| Crystal | Symmetry | System | expt. | Theory | Remark | Result |
|---|---|---|---|---|---|---|
| ordered BaHf0.5Zr0.5S3 | P21/c, monoclinic | - | - | r2SCAN | - | E_mix (ref. BaZrS3 and BaHfS3, both Pnma) -0.443 meV per atom |
| CdZnSeTe | P3m1 | - | - | PBE | - | calculated energy gap between occupied and unoccupied states 0.069 eV |
| Na2Li2TeSe | R3m | (11-20) surface, 7.1 Å film | - | PBE | - | valence band maximum below the vacuum level 4.40 eV |
| SnPd | Pnma, orthorhombic | - | volume = 18.74 Å³/atom (diffraction) | PET-OMat-S (machine-learned potential) | - | volume 19.9 Å^3/atom |
| covellite cupric sulfide | - | neutral missing sulfur atom (4-fold site), 36-atom supercell | - | r2SCAN | - | average displacement of first-nearest-neighbor atoms away from the defect site -0.481 Å; maximum host-atom displacement Δr_max 1.015 Å |
| ordered Mg0.4Cd0.2Zn0.4O | Cm, monoclinic | - | - | PBEsol | - | formation energy per atom -1.87 eV/atom |
| (001)-oriented α-tin surface | - | hydrogen-terminated film, 19.9 Å thick | - | PBE | doubtful | D(E) averaged from about 0.2 eV below to about 0.2 eV above EF 0.023 states/eV per atom |
| rock-salt SrO | Fm-3m | - | volume = 14.99 Å³/atom (diffraction) | PBE | - | volume 17.6 Å^3/atom |
| SnPb4S4Se | I4mm, tetragonal | - | - | PBE | - | formation energy per atom -0.52 eV/atom |
| (100)-oriented α-tellurium dioxide surface | - | t_film = 9.6 Å | - | HSE06 | - | conduction band minimum below the vacuum level 2.62 eV |
| (11-20)-oriented NiCoFe surface | P3m1, trigonal | t_film = 3.7 Å | - | LDA | doubtful: it includes the strain energy of another functional's geometry | surface formation energy 3.25 J m-2 |
| Ta2NbC3 | Immm | - | - | PBE | - | formation energy per atom -0.64 eV/atom |
| Sn4PdFe | I422, tetragonal | - | - | SevenNet-0 (machine-learned potential) | - | formation energy per atom -0.17 eV/atom |
| YScN2 | C2, monoclinic | - | - | PBE | - | B0 174 GPa |
| ordered In0.8Al0.2P0.8As0.2 | Cm, monoclinic | - | - | r2SCAN | - | formation energy per atom -0.43 eV/atom |
| HfSiC2 | P63mc | neutral Si-on-C antisite (next to 3 Hf and 1 Si), 32-atom cell | - | LDA | - | calculated energy gap between occupied and unoccupied states 0.000 eV |
| titanium mononitride | P63/mmc, hexagonal | carbon on the nitrogen site, substituted fraction x = 1/18 | - | PBEsol | - | substitution energy 2.31 eV |
| (010)-oriented MoW2N3 surface | Cm, monoclinic | t_film = 4.3 Å | - | r²SCAN+D3(BJ)-ATM | - | D(E) averaged from about 0.2 eV below to about 0.2 eV above EF 0.628 states/eV per atom |
| (010)-oriented MgSb2 surface | P21/m, monoclinic | t_film = 4.0 Å | - | PET-OMat-S (machine-learned potential) | - | surface formation energy 0.31 J m-2 |
| (110)-oriented ordered Mg0.5Zn0.5O surface | P4/mmm, tetragonal | t_film = 6.4 Å | Mg0.5Zn0.5O (alloy, P63mc): band gap = 4.5 eV (film) | PBE+D3 | - | calculated lowest direct bandgap 2.786 eV |
| (100)-oriented ordered Ga0.5Al0.5N surface | P-4m2, tetragonal | t_film = 11.0 Å | - | PBEsol | - | nearest-neighbor distance averaged over all atoms 1.881 Å; film thickness (nucleus to nucleus) 9.498 Å; smallest interatomic separation 1.793 Å |
| CoFe3 | Cmmm, orthorhombic | - | - | PBEsol | doubtful | D(E) averaged from about 0.2 eV below to about 0.2 eV above EF 0.891 states/eV per atom |
| NaLiGa8 | C2/m | - | - | PET-OMat-S (machine-learned potential) | - | B0 39 GPa |
| cadmium(II) sulfide | P-3m1, trigonal | zinc on the cadmium site, substituted fraction x = 1/18 | - | SevenNet-0 (machine-learned potential) | - | substitution energy 0.17 eV |